DFT results

When TiCu3 [#221] is calculated with HSE12s, the calculated band gap is 0.0 eV. We ran HISS on YScAs2O8 [#119] and found that its bulk modulus is 156 GPa. We ran MGGAC on NaSnCl3 [Cmc21] and found that its hole mass (harmonic mean over directions) is 1.681 m_e. When Mn2B2Si [#65] ((001) in-plane biaxial strain of -2.4%) is calculated with HSE, the density of states within about 0.2 eV of the Fermi level is 0.189 states/eV per atom, the energy relative to the unstrained cell is 23.32 meV/atom and the mean in-plane stress, positive in tension is -19.62 GPa. When ordered In0.5Al0.5As0.5Sb0.5 [#25] (+2.4% strain applied along the [010] axis) is calculated with GGA-PBEsol (remark: without LO-TO splitting), the top optical phonon is 323 cm⁻¹. We ran DFT-LDA on Ca4Ag [#87] (remark: without LO-TO splitting) and found that its top optical phonon is 180 cm⁻¹. We ran r2SCAN+SOC on HfZr3Hg2 [P4mm] (on the lattice of HfZr3Pt2) and found that its density of states within about 0.2 eV of the Fermi level is 0.823 states/eV per atom. When MgAg2SiSe4 [#31] is calculated with r²SCAN, the mean electronic relative permittivity is 6.055 and the long-wavelength refractive index (mean over directions) is 2.461. We ran GGA-PBEsol on tetragonal perovskite CsSrCl3 and found that its volume is 34 Å³ per atom. We ran DFT-LDA on Rb2Li2ThO4 [#12] and found that its calculated band gap is 3.8 eV. When Fe6ZnSi [P4/mmm] is calculated with GGA-PBEsol, the volume is 11 Å³ per atom. We ran rVV10+SOC on LuGeTe3 [P-31m] (remark: doubtful: the gap is so narrow that the bands may be inverted) and found that its mean electron mass is 0.33 electron masses. We ran r²SCAN on SrHOBr [P63mc] (on the lattice of SrHOCl) and found that its lowest optical phonon at the zone centre (negative if imaginary) is 44.54 cm⁻¹, its mean electronic relative permittivity is 2.971, its long-wavelength refractive index (mean over directions) is 1.724 and its birefringence (extraordinary less ordinary index) is -0.007. When CaSnC4N4S4 [#5] is calculated with GGA-PBEsol, the static permittivity is 34. When ScZrTaO6 [#102] ((001) in-plane biaxial strain of +1.2%) is calculated with r²SCAN (remark: without LO-TO splitting), the top optical phonon is 812 cm⁻¹. When Rb2Ca2H4ClF [#139] is calculated with rVV10 (remark: without LO-TO splitting), the top optical phonon is 1246 cm⁻¹. We ran r²SCAN on SrLaIr [#63] and found that its lowest optical phonon at the zone centre (negative if imaginary) is 21.34 cm⁻¹. We ran r²SCAN on BaRh3B2 [#191] ((0001) in-plane biaxial strain of +2%) and found that its strain normal to the (0001) plane is -0.921 %. We ran HSE on Cs2ThBr5I [#107] (-0.8% strain applied along the [100] axis) and found that its calculated band gap is 4.9 eV. When Ta2Nb4C3 [#164] is calculated with r²SCAN, the volume is 14 Å³ per atom. We ran MACE-MPA-0 (machine-learned potential) on MnFeCoSn [#47] (lattice fixed to that of MnCoRuSn) and found that its lowest optical phonon at the zone centre (negative if imaginary) is 106.8 cm⁻¹. We ran r²SCAN on ordered Cs0.25K0.25Rb0.5MgP [#107] ((100) in-plane biaxial strain of -1%) and found that its lowest optical phonon at the zone centre (negative if imaginary) is 63.71 cm⁻¹, its mean electronic relative permittivity is 5.541 and its long-wavelength refractive index (mean over directions) is 2.354. When LaRu2SiAs [#107] ((001) in-plane biaxial strain of +1%) is calculated with LAK, the volume is 19 Å³ per atom. We ran r²SCAN on Ca2IrGaN [P4/mmm] and found that its volume is 19 Å³ per atom. We ran r2SCAN+D3(BJ) on ordered AuSeBr0.5Cl0.5 [#1] and found that its density is 6.859 g/cm³, its mean distance to the nearest neighbour is 2.382 Å, its mean distance from Cl to its nearest neighbour is 2.324 Å and its mean distance from Br to its nearest neighbour is 2.443 Å. We ran r²SCAN on ordered In0.5Al0.5Zn [#123] (lattice fixed to that of InAlSn2) and found that its density of states within about 0.2 eV of the Fermi level is 0.423 states/eV per atom, its mean Fermi velocity is 11.16 10⁵ m/s, its Drude plasma energy (mean over directions) is 9.386 eV, its Drude plasma energy (in the basal plane) is 9.974 eV, its Drude plasma energy (along c) is 8.082 eV and its resistivity times mean free path, ρλ (mean over directions) is 7.611 10⁻¹⁶ Ω m². We ran r²SCAN on BaZrAg [#129] and found that its volume is 31 Å³ per atom. We ran HISS on Fr6H2BrCl3 [#8] and found that its volume is 43 Å³ per atom. We ran HSE on ordered Cs1.5Rb0.5Te [#115] and found that its energy of formation is -1.1 eV per atom. When ordered Cd0.5Zn0.5Se0.25S0.75 [#5] is calculated with HSE (remark: without LO-TO splitting), the top optical phonon is 303 cm⁻¹. When BaMgCu2 [#166] is calculated with GGA-PBEsol, the energy of formation is 0.0 eV per atom. As measured, BaCu2GeS4 (P31) at ambient pressure has a volume of 21.65 Å³/atom (diffraction). When BaCu2GeS4 [#152] (3 GPa) is calculated with PET-OMat-S (machine-learned potential), the volume is 21 Å³ per atom.